Task: estimate the PET-OMat-S (machine-learned potential) result for cubic BAs (F-43m) (remark: without LO-TO splitting).
Answer: highest phonon wavenumber at q = 0 (without LO–TO splitting) 688 cm^-1
Measurements on it find a highest zone-centre phonon of 698 cm⁻¹ (zinc blende, single crystal, 294 K, Raman spectroscopy).